Calculated properties

When ZnHgS2 (Pmn21) (+1.5% biaxial strain in the (001) plane) is calculated with M06-2X, the calculated E_g is 3.9 eV.
When SrPt5 (P6/mmm) (+2.4% biaxial strain in the (10-10) plane) is calculated with LAK, the density of electronic states g(E) within roughly 0.2 eV on either side of the Fermi level is 0.593 states/eV per atom.
When AgGeP (R3m, No. 160) is calculated with SOGGA (remark: without LO-TO splitting), the maximum zone-center phonon frequency (no LO-TO splitting) is 437 cm^-1.
We ran MACE-MPA-0 (machine-learned potential) on Ba2BiO6 (Fm-3m, No. 225) and found that its wavenumber of the lowest-lying optical phonon at the Brillouin zone centre (negative if imaginary) is -131.5 cm^-1.
We ran PET-OMat-S (machine-learned potential) on Heusler MnCo2Ti (lattice parameters set to MnCo2Sn values) and found that its wavenumber of the lowest-lying optical phonon at the Brillouin zone centre (negative if imaginary) is 183.7 cm^-1.
We ran HSE06 on SrAuCuGe2 (I-4m2, No. 119) and found that its volume per atom is 20 Å^3/atom.
When YScO3 (R32, No. 155) is calculated with HSE06, the calculated direct band gap is 6.268 eV.
When Sc4AsP2Bi (P2/m, No. 10) is calculated with PBEsol, the bulk elastic modulus is 90 GPa.
When NbCu4 (I4/m, No. 87) is calculated with PBEsol, the density of electronic states g(E) within roughly 0.2 eV on either side of the Fermi level is 0.655 states/eV per atom, the elastic modulus C11 is 235.5 GPa, the elastic modulus C12 is 161.0 GPa, the elastic modulus C13 is 142.3 GPa, the elastic modulus C33 is 243.1 GPa and the elastic modulus C44 is 49.15 GPa.
When Hf4InPtN2 (P-6m2, No. 187) is calculated with HSE06, the volume per atom is 16 Å^3/atom.
We ran PBEsol+D3(BJ) on CsLiCdF6 (P312) and found that its density of electronic states g(E) within roughly 0.2 eV on either side of the Fermi level is 1.088 states/eV per atom.
When Ba2InPO6 (Fm-3m) (+0.75% biaxial strain in the (001) plane) is calculated with HSE06, the calculated E_g is 2.2 eV.
We ran PBEsol on Rb2PoBr6 (I4/m, No. 87) and found that its θ_D^el is 96.12 K.
We ran rVV10 on OsOCl2 (Immm, No. 71) (remark: without LO-TO splitting) and found that its maximum zone-center phonon frequency (no LO-TO splitting) is 815 cm^-1.
When Ti4Si2CN (P-3m1, No. 164) is calculated with PBEsol, the electron-phonon resistivity at 300 K is 14 micro-ohm cm.
We ran LDA on MgV2S2O4 (C2/m, No. 12) (remark: doubtful: it includes the strain energy of another functional's geometry) and found that its enthalpy of formation is -2.1 eV/atom.
We ran HSEsol on alpha-NaFeO2-type SrHfN2 (R-3m, No. 166) ((0001) plane strained biaxially by +2%) and found that its calculated E_g is 1.2 eV.
We ran r²SCAN on LiNiBr4 (I-4, No. 82) (remark: not the ground state; without LO-TO splitting) and found that its maximum zone-center phonon frequency (no LO-TO splitting) is 303 cm^-1.
When Ba2OsBiO6 (R-3) is calculated with PBEsol (remark: not the ground state), the wavenumber of the lowest-lying optical phonon at the Brillouin zone centre (negative if imaginary) is 42.24 cm^-1.
When AgAu (Pmma, No. 51) is calculated with PBEsol, the volume per atom is 17 Å^3/atom.
We ran PBEsol on BaSrPdAg (Amm2, No. 38) and found that its electron-phonon resistivity at 300 K is 18 micro-ohm cm.
We ran PET-OMat-S+D3(BJ) (machine-learned potential) on YBiO4 (P2/c, No. 13) (remark: without LO-TO splitting) and found that its maximum zone-center phonon frequency (no LO-TO splitting) is 607 cm^-1.
We ran RS-DDH on CsRbTe (P42/mmc, No. 131) and found that its calculated E_g is 3.4 eV.
We ran SCAN on hexagonal VSi2 and found that its volume per atom is 12 Å^3/atom. Experimentally, VSi2 (P6222) has a volume of 12.82 Å³/atom (diffraction).